Calculated properties

Crystal; Symmetry; System; Method; Remark; Result; expt.
CSe2; R-3m; -; HSE06+BSE; -; "exciton binding energy (lowest direct state) 2.350 eV; E_opt (first bright exciton) 2.650 eV"; -
monoclinic PbMgSeTe; P2/m, No. 10; -; LAK; doubtful: it includes the strain energy of another functional's geometry; enthalpy of formation -0.7 eV per atom; -
rhombohedral PdPbI₆; R3̄m, No. 166; -; r²SCAN+rVV10; -; enthalpy of formation -0.6 eV per atom; -
rhombohedral Ag₃Ru₄; R3̄m, No. 166; +2% biaxial strain in the (0001) plane; DFT-r2SCAN; -; "electronic density of states near the Fermi level (within about 0.2 eV) 0.956 states/eV per atom; ΔE vs. the undeformed cell 15.27 meV atom⁻¹; average in-plane stress (tensile positive) 8.072 GPa"; -
tetragonal Cu₂HgSnS₄; I4̄2m, No. 121; -1% biaxial strain in the (001) plane; DFT-r2SCAN; -; strain component in the direction normal to (001) 1.340 %; -
cubic Ca₂Au₆In; Fm3̄m, No. 225; -; DFT (LDA); -; calculated bandgap 0.0 eV; -
Y2FePt3Si4; P-4m2; -; DFT-PBEsol; -; lowest optical phonon frequency at Γ (imaginary shown as negative) 75.87 cm⁻¹; -
tetragonal PdNiSi; P4/nmm, No. 129; -; DFT-HSE06; without LO-TO splitting; top zone-centre optical mode 439 cm⁻¹; -
hexagonal HgO (mercury(II) oxide); P6₃mc, No. 186; -; TM; doubtful: it includes the strain energy of another functional's geometry; enthalpy of formation -0.2 eV per atom; HgO (red, Pnma): formation enthalpy = -21.6 kcal/mol (298 K)
monoclinic In₃Al₂Sb₃As₂; Cm, No. 8; at 0.5 GPa; DFT-HSE06; -; "largest As–ligand distance in the first coordination shell 2.656 Å; volumetric change -0.898 %"; -
cubic Lu₂Zr₂S₇; Fd3̄m, No. 227; on the lattice of La2Zr2S7; DFT-r2SCAN; -; "GH 23.99 GPa; aggregate Young's modulus Y (VRH) 63.61 GPa; single-crystal elastic constant C11 122.0 GPa; single-crystal elastic constant C12 30.32 GPa; single-crystal elastic constant C44 15.07 GPa"; -
In5P4Sb; I-4m2; -0.75% uniaxial strain along [001]; GFN1-xTB (tight binding); -; V/N 28 Å³/atom; -
FeSn2; I4/mcm; -0.8% biaxial strain in the (001) plane; WC; -; "electronic density of states near the Fermi level (within about 0.2 eV) 0.525 states/eV per atom; DOS spin polarization near EF -23.61 %; maximum local spin moment 1.604 μB; ΔE vs. the undeformed cell 1.523 meV atom⁻¹; average in-plane stress (tensile positive) -1.674 GPa"; unstrained FeSn2 (I4/mcm): ordered moment = 1.7 μB (for Fe, at 5 K)
Ba5Hf4O13; I4/mmm; -2% uniaxial strain along [001]; DFT-PBEsol; -; "ΔE vs. the undeformed cell 5.122 meV atom⁻¹; longitudinal stress in uniaxial tension (+) or compression (−) -5.428 GPa"; -
cubic La₃Cu₃Sb₄; I4̄3d, No. 220; -; vdW-DF2; -; V/N 27 Å³/atom; -
open-framework silicon (Si24); Cmcm, No. 63; +1.12% shear strain between [010] and [100]; DFT-HSE06; -; calculated bandgap 1.1 eV; unstrained Si (orthorhombic o-Si24 (CAS zeolite type), Cmcm): band gap = 1.3 eV (quasidirect, approximate)
hexagonal palladium silicide; -; -1% biaxial strain in the (11-20) plane; DFT-HSE06; -; V/N 14 Å³/atom; unstrained Pd2Si (P-62m): volume = 13.94 Å³/atom (diffraction)
tetragonal MgIn₂GeN₄; I4̄2m, No. 121; -; M06-SX; -; V/N 13 Å³/atom; -
BaCdO2; P4/nmm; -; DFT (LDA); -; enthalpy of formation -2.2 eV per atom; -
FeCo2PtN; P4/mmm; +2% biaxial strain in the (001) plane; DFT-PBEsol; -; "electronic density of states near the Fermi level (within about 0.2 eV) 0.911 states/eV per atom; DOS spin polarization near EF -64.29 %; maximum local spin moment 2.536 μB; M_orb for the most magnetic atomic species 0.033 μB; ΔE vs. the undeformed cell 13.13 meV atom⁻¹; average in-plane stress (tensile positive) 9.342 GPa"; -
tetragonal Sc₂TiCu; P4/mmm, No. 123; -1% uniaxial strain along [001]; DFT-r2SCAN; -; "electronic density of states near the Fermi level (within about 0.2 eV) 1.150 states/eV per atom; average vF 2.405 10⁵ m/s; ΔE vs. the undeformed cell 0.358 meV atom⁻¹; longitudinal stress in uniaxial tension (+) or compression (−) -0.585 GPa"; -
V3Ta2Al; P4/mmm; on the lattice of V3W2Al; MS2; -; electronic density of states near the Fermi level (within about 0.2 eV) 0.939 states/eV per atom; -
trigonal CeAg₃Sb₂; P3̄m1, No. 164; -; SevenNet-0 (machine-learned potential); -; enthalpy of formation -0.3 eV per atom; -
Sc4As3; R-3m; at 4 GPa; DFT-r2SCAN; -; V/N 20 Å³/atom; -